Computed values

compound; space group; measured; theory; result
Ca2ZnIn3; Cm; -; r²SCAN; "avg. Bader vol. (Ca) 15.6 Å^3; avg. Bader vol. (Zn) 24.0 Å^3; avg. Bader vol. (In) 32.5 Å^3"
In₂YNa₃O₆; C2/m; -; r2SCAN shifted to the HSE06 gap; "n(589 nm, E ⊥ ab) 1.82; real part of the refractive index for E ∥ a at 589 nm 1.90; b-axis refractive index at 589 nm 1.90"
Co₂LaGeB; I4mm; -; r²SCAN; "electric field gradient (EFG) V_zz at boron nuclei 1.47 ×10²¹ V/m²; EFG asymmetry parameter η at the B site 0.00; B quadrupolar coupling magnitude 1.44 MHz; max. NQR freq. (B) 0.719 MHz"
Bi3FeO7; P21; -; HSE06; "highest Fe on-site moment magnitude within atom-centered spheres 3.95 μ_B; highest O on-site moment magnitude within atom-centered spheres 0.16 μ_B"
Pa₃SrBa₄O₁₂; Im3̄m; -; r²SCAN; ΔE_f -3.46 eV/atom
Sn₂Sc₃Y₂; C2/m; -; r²SCAN; "number of electrons in occupied 5p states per Sn atom 3.4; occupied Sn 5p band center relative to the Fermi level -2.27 eV"
Cu₂Rb₃Cl₇; Ccce; -; r2SCAN+rVV10; bulk modulus K 23 GPa
MnZnMgSiO₆; Cmce; -; r2SCAN+U; "electric field gradient (EFG) V_zz at magnesium nuclei -1.58 ×10²¹ V/m²; EFG asymmetry parameter η at the Mg site 0.61; Mg quadrupolar coupling magnitude 7.59 MHz; max. NQR freq. (Mg) 2.14 MHz; electric field gradient (EFG) V_zz at zinc nuclei 3.53 ×10²¹ V/m²; EFG asymmetry parameter η at the Zn site 0.25"
SnPd₄Y₃; Pm; -; r²SCAN; calculated energy gap 0.00 eV
RhNi₅Ti₂; Pbam; -; r²SCAN; electronic DOS at the Fermi energy 0.52 per eV per atom
GaCoFe₂; P4/mmm; GaCoFe2 (Fm-3m): volume 11.99 Å³/atom (diffraction); r²SCAN; volume per atom 12.0 Å^3/atom
Mg3FeAl9Si5; P-62m; -; r²SCAN; "wavelength of the reflectance dip 650 nm; reflectance at the dip minimum 54 %"
Ag₃RbTe₂; C2/m; -; r2SCAN+rVV10; "number of electrons in occupied 4p states per Rb atom 6.0; occupied Rb 4p band center relative to the valence band maximum -11.74 eV; number of electrons in occupied 4d states per Ag atom 9.9; occupied Ag 4d band center relative to the valence band maximum -4.39 eV; number of electrons in occupied 5s states per Te atom 1.8; occupied Te 5s band center relative to the valence band maximum -11.29 eV"
LaSr₂SbO₆; R3̄; -; HSE06; "calculated smallest valence-to-conduction band separation at the same k-point 5.88 eV; calculated band gap including spin-orbit coupling 5.55 eV; calculated lowest direct energy gap with spin–orbit effects 5.89 eV"
Bi₂Sr₃O; Cmcm; -; r2SCAN+rVV10; "color coordinate L* 67; color coordinate a* -2; yellowness (b*) 20; C* (CIELAB color) 21"
RuI₂Cl; Amm2; -; r2SCAN+rVV10; "number of electrons in occupied 4d states per Ru atom 6.9; occupied Ru 4d band center relative to the Fermi level -2.42 eV; number of electrons in occupied 5p states per I atom 5.0; occupied I 5p band center relative to the Fermi level -2.72 eV; number of electrons in occupied 3p states per Cl atom 5.3; occupied Cl 3p band center relative to the Fermi level -4.01 eV"